DFT results

| crystal | symmetry | case | method | remark | result | experimental value |
|---|---|---|---|---|---|---|
| Au2 Mg1 S1 Se3 Sn1 | Cm, no. 8 | - | r2SCAN | without LO-TO splitting | maximum zone-center phonon frequency (no LO-TO splitting) 341 cm-1 | - |
| InAl2N3 | Cmc21 | - | evGW0@r2SCAN | - | theoretical bandgap 3.82 eV | - |
| fluorite calcium fluoride | - | -2% strain applied along the [110] axis | HISS | - | theoretical minimum direct band gap 10.90 eV | unstrained CaF2 (Fm-3m): smallest direct gap 12.1 eV (far-UV reflectance) |
| Ag1 Pt1 Ti1 | P4/nmm, no. 129 | - | r2SCAN | - | mean atomic volume 16.3 Å^3/atom | - |
| Ca1 Cr4 Mn1 Se8 | F-43m, no. 216 | +0.5% strain applied along the [111] axis | r2SCAN+rVV10 | - | largest atomic spin magnetic moment 4.473 μ_B | - |
| Ba2LaZrO6 | C2/m | at 8 GPa | r2SCAN+SOC | - | electronic density of states near the Fermi level (within about 0.2 eV) 0.750 states/eV per atom | - |
| O12 Sb1 Y6 | R-3, no. 148 | - | SevenNet-l3i5 (machine-learned potential) | - | lowest zone-center optical phonon frequency (negative if imaginary) 111.6 cm-1 | - |
| BeAg2SiO4 | I-4 | - | r2SCAN | - | mean atomic volume 11.1 Å^3/atom | - |
| Mo4 Re2 Ta1 Ti1 | R-3m, no. 166 | - | HSE06 | - | electronic density of states near the Fermi level (within about 0.2 eV) 0.310 states/eV per atom | - |
| Ga4TeSe5 | P1 | - | PBEsol | - | mean atomic volume 25.3 Å^3/atom | - |
| Al1 Au1 Pd2 | P4/mmm, no. 123 | - | PBEsol | - | ⟨ρλ⟩ (orientational average) 10.65 10⁻¹⁶ Ω m²; bulk resistivity × MFP, basal plane 11.48 10⁻¹⁶ Ω m²; c-axis resistivity–mean free path product 9.299 10⁻¹⁶ Ω m²; Poisson's ratio (Voigt–Reuss–Hill average) 0.364; polycrystalline longitudinal sound velocity 4.519 km/s; polycrystalline transverse sound velocity 2.087 km/s | - |
| ordered Mg0.4Zn0.6S0.2Te0.8 | R3m, no. 160 | - | r2SCAN+SOC | - | heat of formation -0.76 eV per atom | - |